DFT results

TM predicts that Si3NbHf2N6 (P3m1) has a calculated band gap of 0.0 eV.
HSE06+D3 predicts that C7BrF4N (Pna21) has a lattice constant a of 14.98 Å, a lattice constant b of 8.260 Å, a lattice constant c of 6.131 Å, a density of 2.223 g/cm³, a mean distance to the nearest neighbour of 1.352 Å and a shortest distance from Br to its first shell of neighbours of 1.856 Å. Experimentally, it has a = 14.674, b = 8.28, c = 6.137 Å (180 K, X-ray diffraction, on the paper's own axes).
rigid-ion Morse (force field) gives TiSn2O6 (P-31m) (P-31m ordered phase, 67% dissimilar pairs) a volume of 11 Å³ per atom.
HSE06 gives Rb2TeCl4I2 (I4/m) (on the lattice of Cs2TeCl4I2) a calculated band gap of 2.8 eV.
r2SCAN gives Sr6LiMgIn4 (C2/m) (-1% uniaxial strain parallel to [100]) a lattice constant a of 11.50 Å, a lattice constant b of 8.132 Å, a lattice constant c of 9.224 Å, a density of 4.119 g/cm³, a mean distance to the nearest neighbour of 3.492 Å and a shortest distance from In to its first shell of neighbours of 3.459 Å.
HSE06 gives Sr2FeCuO4 (C2/m) (at p = 1.5 GPa) a net magnetic moment of 0.0 μB per atom.
r2SCAN predicts that chalcopyrite ZnSnP2 (under biaxial strain of +2% in the (110) plane) has a volume of 23 Å³ per atom.
r2SCAN predicts that Pt5FeZn4 (P4/mmm) has a density of states within about 0.2 eV of the Fermi level of 0.333 states/eV per atom, a spin polarisation near the Fermi level of -34.46 % and a largest spin moment on one atom of 3.331 μB.
rVV10 gives Eu4PdCuZn2 (P-6m2) a bulk modulus of 27 GPa.
MACE-MPA-0 (machine-learned potential) predicts that LiTiIrSi (F-43m) has a volume of 14 Å³ per atom.
HSE06 gives Sc4ZrN5 (I4/m) (same cell size and shape as Y4ZrN5) a density of states within about 0.2 eV of the Fermi level of 0.154 states/eV per atom.
r2SCAN predicts that Fe5PtPdNi (Imma) (remark: doubtful: it includes the strain energy of another functional's geometry) has an energy relative to the Amm2 order of -0.806 meV/atom.